Simulation summary

sodium chloride (NaCl), biaxial ε_∥ = +0.75%, (001) plane by SevenNet-0+D3(BJ) (machine-learned potential) → strain-induced change in total energy 0.517 meV per atom, average in-plane stress (tensile positive) 0.496 GPa
AlZrHfN3 (#107) by PET-OMAD-S (machine-learned potential) → C44 144.8 GPa, ν_H 0.222, v_L (polycrystal) 7.254 km/s, transverse acoustic velocity v_T in polycrystalline form 4.338 km/s, Θ_D (elastic) 647.9 K
GaBPSb (#156) by PBE → harmonic average of the effective mass of holes over crystal directions 0.219 mₑ
3C-silicon carbide, -1% [110] uniaxial strain by PBE+D3 (remark: doubtful) → harmonic average of the effective mass of holes over crystal directions 0.501 mₑ, strain-induced change in total energy 1.496 meV per atom, uniaxial normal stress (compression negative) -4.656 GPa; vs observed: unstrained SiC (3C, F-43m): hole mass 0.45 m_e
CsCl-type RuZr by LAK → D(E) averaged from about 0.2 eV below to about 0.2 eV above E_F 0.227 states/eV per atom, average Fermi velocity 7.057 10⁵ m/s, modulus of rigidity (Hill average) 91.43 GPa, Young's modulus (Voigt–Reuss–Hill average) 233.5 GPa, C11 347.1 GPa, C12 88.17 GPa
InCuPd2 (#187), keeping the Ag2CuIn lattice by PBEsol → product of resistivity and electron mean free path along the c direction 11.85 10⁻¹⁶ Ω m²
Ca4S3O (#221) by PBEsol → CBM effective mass 0.41 mₑ
Ruddlesden-Popper strontium orthotitanate (#139), biaxial ε_∥ = -2%, (001) plane by r²SCAN → V/N 13.3 Å³/atom; vs observed: unstrained Sr2TiO4 (I4/mmm): volume 13.58 Å³/atom (diffraction)
α-copper gallium oxide, biaxial ε_∥ = +1.2%, (0001) plane by PBEsol → out-of-plane strain normal to (0001) -0.517 %
ZnHgAs (#216) by AM05 → D(E) averaged from about 0.2 eV below to about 0.2 eV above E_F 0.575 states/eV per atom, average Fermi velocity 7.257 10⁵ m/s
β-cristobalite SiO2 (I-42d), +1% uniaxial strain along [001] by PBEsol → frequency of the lowest Γ-point optical mode (negative values denote imaginary frequencies) 126.7 cm-1
aluminum nitride (AlN), at p = 3 GPa by PET-OMAD-S (machine-learned potential) → V/N 10.3 Å³/atom; vs observed: AlN (P63mc) at ambient pressure: volume 10.43 Å³/atom (diffraction)
B2 ZnY (#221) by PBEsol → electronic MFP λ_e (T = 300 K) 1.962 nm
3R-calcium disilicide by PBE+D3(BJ) → ρλ perpendicular to the c-axis 47.48 10⁻¹⁶ Ω m², product of resistivity and electron mean free path along the c direction 35.40 10⁻¹⁶ Ω m²
hcp Y (P63/mmc), +1.5% biaxial strain in the (0001) plane by PBEsol → calculated energy band gap 0.00 eV; vs observed: unstrained Y (α, P63/mmc): band gap 0 eV (a metal, no gap)
cubic diamond (carbon), uniaxial [001] strain of +1.6%, laterally clamped by PBE+D2 → CBM effective mass 0.40 mₑ; vs observed: unstrained C (diamond, Fd-3m): electron mass 0.386 m_e (single crystal, conductivity, time-resolved cyclotron resonance)